DFT results

Compound	Symmetry	System	Functional	Remark	Result	measured
rock-salt KBr	Fm-3m	-	HSE06 hybrid DFT	-	lattice constant a 6.668 Å; density 2.666 g/cm³; mean distance to the nearest neighbour 3.334 Å; shortest distance between two atoms 3.334 Å	a = 6.6 Å (NaCl type, 298 K), density 2.747 g/cm³ (rock salt, single crystal, 300 K, X-ray density)
Co7NiCu4	P3m1	-	r2SCAN meta-GGA	-	lattice constant a 2.478 Å; lattice constant c 24.60 Å	-
Ti2Al5	C2/m	-	r2SCAN meta-GGA	-	lattice constant a 12.18 Å; lattice constant b 2.890 Å; lattice constant c 6.995 Å; density 3.357 g/cm³; mean distance to the nearest neighbour 2.784 Å; β of the conventional cell 112.0 °	-
Y8CSe3S4	R-3m	-	r2SCAN meta-GGA	-	lattice constant a 7.932 Å; lattice constant c 19.17 Å	-
EuPtGe (europium platinum germanide)	P213, no. 198	-	DFT (PBEsol)	-	lattice constant a 6.465 Å	a = 6.551 Å (diffraction)
Zr-Co-Ga compound ZrCoGa	P-62m, no. 189	-	DFT (PBEsol)	-	lattice constant a 6.878 Å; lattice constant c 3.309 Å; density 8.079 g/cm³; mean distance to the nearest neighbour 2.549 Å; mean distance from Co to its 6 nearest neighbours 2.563 Å	-
YGeS	P4/nmm, no. 129	-	r2SCAN meta-GGA	-	lattice constant a 3.771 Å; lattice constant c 8.830 Å; density 5.121 g/cm³; mean distance to the nearest neighbour 2.729 Å; shortest distance between two atoms 2.666 Å	-
Pb3SnTe4	R-3m	-	r2SCAN meta-GGA	-	lattice constant a 4.591 Å; lattice constant c 45.06 Å	-
Mg-Mo-Rh compound MgMoRh2	P4/mmm, no. 123	-	r2SCAN meta-GGA	-	lattice constant a 2.863 Å; lattice constant c 7.162 Å	-
Fe-Rh-Pd compound Fe2RhPd	P4/mmm, no. 123	-	DFT (PBEsol)	-	lattice constant a 2.700 Å; lattice constant c 7.074 Å	-
Rb3LiAg2Bi2	Pm	-	HSE06 hybrid DFT	doubtful: the differences between the cells may be largely numerical noise or rounding	lattice constant a 7.078 Å	-
TaMoB (tantalum molybdenum boride)	Cmcm, no. 63	-	r2SCAN meta-GGA	-	lattice constant a 3.250 Å; lattice constant b 14.91 Å; lattice constant c 3.161 Å; density 12.48 g/cm³; mean distance to the nearest neighbour 2.254 Å; shortest distance between two atoms 1.891 Å	-
chalcopyrite cadmium germanium arsenide	I-42d, no. 122	Sc_{Cd} center, on 1 of 10 sublattice sites	r2SCAN meta-GGA	-	lattice constant a 5.999 Å; lattice constant c 11.31 Å; mean distance from the doped site to its 4 nearest neighbours 2.648 Å; change in volume per atom 0.780 %	-
InAlSb2 (indium aluminum antimonide)	R3m, no. 160	(0001) biaxial strain ε = -1% (a {111} plane of the underlying cubic structure)	DFT (PBEsol)	-	lattice constant a 4.440 Å; lattice constant c 22.09 Å	-
La2MnPt4Si3 (lanthanum manganese platinum silicide)	P-4m2, no. 115	-	r2SCAN meta-GGA	not the ground state	lattice constant a 4.301 Å; lattice constant c 10.08 Å	-
D03 Fe3Ga	Fm-3m, no. 225	Be_{Fe} center (next to 4 Fe and 4 Ga), on 1 of 24 sublattice sites	DFT (PBEsol)	-	lattice constant a 5.655 Å; mean distance from the doped site to its 8 nearest neighbours 2.438 Å; change in volume per atom -0.681 %	-
Ba-Zn-In-Sn compound BaZn2InSn	P4/nmm, no. 129	-	r2SCAN meta-GGA	-	lattice constant a 4.700 Å; lattice constant c 11.48 Å; density 6.566 g/cm³; mean distance to the nearest neighbour 2.918 Å; shortest distance between two atoms 2.720 Å	-
Zn3Ta2O8	C2/c	Co substituting for Ta, 1 in 4	r2SCAN meta-GGA	-	lattice constant a 8.746 Å; lattice constant b 8.285 Å; lattice constant c 9.372 Å; mean distance from the doped site to its 6 nearest neighbours 1.860 Å; change in volume per atom -3.765 %	-
Sc3Ni4Ge2Si2	Immm, no. 71	Cu_{Ni} center, 12.5% Cu doping	r2SCAN meta-GGA	-	lattice constant a 3.851 Å; lattice constant b 6.479 Å; lattice constant c 12.82 Å; mean distance from the doped site to its 10 nearest neighbours 2.612 Å; change in volume per atom 0.708 %	-
Hf4ZnGaN2 (hafnium zinc gallium nitride)	P-6m2, no. 187	Hg_{Zn} center, on 1 of 4 sublattice sites	r2SCAN meta-GGA	-	lattice constant a 3.220 Å; lattice constant c 13.88 Å; mean distance from the doped site to its 12 nearest neighbours 3.079 Å; change in volume per atom 0.934 %	-
ScHf3Te8	C2/m	-	r2SCAN+D3(BJ)	-	lattice constant a 13.78 Å; lattice constant b 7.955 Å; lattice constant c 8.270 Å	-
Cu2CdGeTe4	I-42m	In substituting for Cd, 1 in 5	r2SCAN meta-GGA	-	lattice constant a 6.193 Å; lattice constant c 12.06 Å; mean distance from the doped site to its 4 nearest neighbours 2.844 Å; change in volume per atom 0.910 %	-
Cd4ZnS5 (cadmium zinc sulfide)	-	(010) film, ~10 Å thick ({110} of the parent cubic lattice)	DFT (PBEsol)	-	lattice constant a 4.040 Å; lattice constant b 5.744 Å; mean distance to the nearest neighbour 2.417 Å; height between the outermost atoms 8.464 Å	-
RbNa2NiO2	I4/mmm	-	r2SCAN meta-GGA	-	lattice constant a 4.616 Å; lattice constant c 9.444 Å; density 3.666 g/cm³; mean distance to the nearest neighbour 2.168 Å; shortest distance between two atoms 1.756 Å	-